Computed values

## cubic TlRb2PBr6 [Fm-3m, No. 225]
r2SCAN results
volume: 35.8 Å³ per atom

## VF2 [P312]
r2SCAN+rVV10 results
volume: 12.3 Å³ per atom
experiment: VF2 (P42/mnm): volume 12.44 Å³/atom (diffraction)

## monoclinic MgCaPN3 [Cc, No. 9]
r2SCAN results
volume: 12.1 Å³ per atom

## cubic Cs3SeF [Pm-3m, No. 221]
r2SCAN+rVV10 results
volume: 36.0 Å³ per atom